## W3Se5S, 2D slab
SCAN results
calculated bandgap: 1.72 eV

## Bi2TiMoO8 (space group C2, No. 5), neutral V_O (site 2 of 4), 24-atom supercell, elemental reference states
PBE results
remark: doubtful
formation energy: 4.21 eV

## In4Se3S (space group P3m1), under +1% of biaxial strain in the (0001) plane
PBE+D3(BJ) results
length of lattice vector a: 4.035 Å
unit-cell parameter c: 16.50 Å

## 1T-TiSe2, 2D slab, number of layers: 1
PBE+D3(BJ) results
calculated bandgap: 0.00 eV
measured: TiSe2 (normal phase, 2 trilayers, P-3m1): band gap = 0.05 eV (few layers, film, 2 layers, 300 K, ARPES lineshape fitting)

## SnPt3S6Se2 (space group P3m1, No. 156)
PBE+D3(BJ) results
calculated E_LUMO − E_HOMO: 0.000 eV

## In2Ga2Te2SeS, 2D slab
PBE results
average in-plane Young's modulus Y2D: 49.51 N/m
alloy formation energy referenced to the corresponding In4Te2SeS and Ga4Te2SeS sheets: 8.210 meV per atom

## KLi2PS4 (space group I-42m, No. 121), neutral Li_P, 32-atom supercell, elemental reference states
PBE results
formation energy: 2.46 eV

## RuCo4Si10 (space group C2/m, No. 12)
PBE results
density of states within about 0.4 eV of the Fermi energy: 0.422 states/eV per atom

## B1 PbTe(001) slab, 9.7 Å thin film
TPSS results
remark: doubtful: it includes the strain energy of another functional's geometry
surface energy: 0.20 J/m^2

## Ru3Ag (space group P4/mmm, No. 123)
PBEsol results
remark: doubtful
Fermi velocity averaged over the Fermi surface: 3.718 10⁵ m/s

## Sn2SiGe3 (space group Cm)
PBE results
mean Si–neighbor distance (4 nearest neighbors): 2.516 Å
mean Ge–neighbor distance (4 nearest neighbors): 2.564 Å

## Fe4AlGeO8 (space group F-43m, No. 216)
LDA results
density of states within about 0.4 eV of the Fermi energy: 0.431 states/eV per atom
spin polarization near EF: -89.23 %
largest local magnetic moment (spin contribution): 3.481 μ_B

## Ni3CuAl4 (space group P4/mmm, No. 123), Pt_Ni (site 2 of 3), site fraction 1/12
PBEsol results
density of states within about 0.4 eV of the Fermi energy: 0.319 states/eV per atom

## VWSi4 (space group Cmmm), (010) surface, 15.6 Å film
PBEsol results
density of states within about 0.2 eV of the Fermi energy: 0.537 states/eV per atom

## GaAl (space group R-3m), Sn substituting for Ga, 25% Sn
r2SCAN+rVV10 results
remark: doubtful: the k-mesh, or the interpolation on it, may be too coarse
density of states within about 0.4 eV of the Fermi energy: 0.390 states/eV per atom

## KCl, (110) surface slab, thickness ≈ 11 Å
r²SCAN results
conduction band minimum below the vacuum level: 0.96 eV

## CsPbBrCl2 (space group P4/mmm)
LDA (VWN) results
calculated bandgap: 1.59 eV
measured: CsPbBrCl2 (alloy, Pnma): band gap = 2.88 eV

## BiSbSeTe2 (space group C2/m, No. 12), 2D slab, number of layers: 1
HSE06 results
conduction band minimum below the vacuum level: 4.34 eV

## MgS2(11-20) slab (space group R-3m, No. 166), 15.9 Å thin film
r²SCAN results
⟨dNN⟩: 2.241 Å
slab thickness d between the centres of the outermost atoms: 13.90 Å
shortest interatomic distance: 2.079 Å

## ZrSn3Se8 (space group P-3m1, No. 164), 2D slab, number of layers: 1
LAK results
conduction-band effective mass: 0.32 m0

## MgZnI4 (space group P2/m, No. 10)
rev-vdW-DF2 results
cell volume per atom: 33.1 Å3/atom

## WMo3S5Se3 (space group Pm), neutral S vacancy (site 3 of 5), 24-atom cell, from the pure elements
r2SCAN+rVV10 results
remark: doubtful: it includes the strain energy of another functional's geometry
formation energy: 3.34 eV

## HfVTe4 (space group P2/m)
PBE+D3(BJ) results
magnetic moment: 0.23 μB per atom

## TaWN2 (space group Imm2), neutral Ta vacancy, 32-atom cell, from the pure elements
LDA results
remark: doubtful: it includes the strain energy of another functional's geometry
formation energy: 0.85 eV